DFT results

DFT-LDA gives sodium bismuth sulfide (NaBiS2) (P4/mmm) a total energy with respect to the R-3m structure of 85.80 meV/atom.
GGA-PBEsol predicts that AuBi2S3F (P21/m) has an average distance from the Au site to its 8 nearest neighbors of 2.956 Å.
MACE-MPA-0 (machine-learned potential) predicts that Cd2Zn2SeTe3 (Amm2) has a cell volume per atom of 31 A^3/atom.
PET-OMat-S (machine-learned potential) gives SrCd2Pt (Cmcm) (remark: without LO-TO splitting) a highest-frequency Γ mode without LO–TO splitting of 135 1/cm.
HSE06+D3 gives C26H8Br2F14N2O4 (P-1) (2 GPa) a cell volume per atom of 10 A^3/atom. When C26H8Br2F14N2O4 (P-1) at ambient pressure is measured, the volume is 11.57 Å³/atom (100 K, diffraction).
PET-OMat-S (machine-learned potential) gives Ni4Sc8InLi3 (I4/mmm) a formation energy of -0.3 eV atom⁻¹.
HSE06+D3(BJ) predicts that Zr2I5Br (Amm2) has a calculated band-gap energy of 0.6 eV.
HSE06+D3 predicts that CdAs2S4 (R-3m) has a calculated minimum direct band gap of 1.697 eV.
r²SCAN+D3(BJ)-ATM predicts that C4H8N2O2Se (P-1) (+0.5% biaxial strain in the (010) plane) has a hole effective mass (harmonic mean over directions) of 3.873 m0.
r²SCAN+D3(BJ) predicts that methane (CH4) (I-43m) (0.5 GPa) has a calculated minimum direct band gap of 8.610 eV.
N12 gives sodium hydrogen selenide (NaHSe) (C2/m) (remark: doubtful) an optical constant k at λ = 193 nm of 0.913.
GGA-PBEsol predicts that AuBiF6 (Fm-3m) has a DOS near E_F (about ±0.2 eV) of 0.435 states/eV per atom.
r2SCAN meta-GGA predicts that ScYCTe (P6_3mc) (fixed YScCSe cell) has a second-order elastic constant C33 of 255.4 GPa, a second-order elastic constant C44 of 112.2 GPa, a ν (Hill average) of 0.268, a v_L (polycrystal) of 6.414 km/s, a S-wave velocity of the polycrystalline material of 3.614 km/s and a Debye temperature derived from elastic moduli of 453.9 K.
GGA-PBEsol predicts that ZrPt2TeSe5 (Cm) has a crystallographic density D_x of 7.779 g cm⁻³, a mean NN distance of 2.536 Å, an a-axis length of 6.307 Å, a cell length b of 11.04 Å, a cell parameter along the c axis of 6.448 Å and a conventional-cell β of 107.4 °.
MS-B86bl gives K2LiMnH6 (P-3m1) a formation energy of -0.2 eV atom⁻¹.
PET-OMat-S (machine-learned potential) predicts that Nb3TaAs2N2 (Cm) (4.5 GPa) has a cell volume per atom of 14 A^3/atom.
evGW0@r²SCAN predicts that AgNCO (Pm) has a lowest photon energy hν with α ≥ 10 μm⁻¹ of 4.055 eV, a power reflection coefficient at 589 nm of 14.02 %, a real part of the complex refractive index at 589 nm of 2.197, an optical constant k at λ = 589 nm of 0.000, a real part of the complex refractive index at 193 nm of 2.255 and an optical constant k at λ = 193 nm of 1.210.
DFT-LDA predicts that Ta2Na2Se3S (P3m1) has a calculated minimum direct band gap of 1.251 eV.
PET-OMAD-S (machine-learned potential) predicts that low-temperature monoclinic barium bismuthate (P2_1/c) ((001) plane strained biaxially by +2%) has an energy relative to the unstrained structure of 8.275 meV/atom and a mean biaxial stress (tension positive) of 3.960 GPa.
r2SCAN meta-GGA predicts that TiAlNaSe4 (I-4) has a cell volume per atom of 29 A^3/atom.
r2SCAN meta-GGA gives Tl2MgBr2Cl2 (I4/mmm) a cell volume per atom of 29 A^3/atom.
MACE-MPA-0 (machine-learned potential) predicts that MgGeAl2In2Se8 (Cm) has a K_0 of 54 GPa.
r2SCAN meta-GGA gives La4AsP2Se (P2/m) a formation energy of -2.0 eV atom⁻¹.
GGA-PBEsol predicts that Sn2NiCo6Si2 (P3m1) has a formation energy of -0.2 eV atom⁻¹.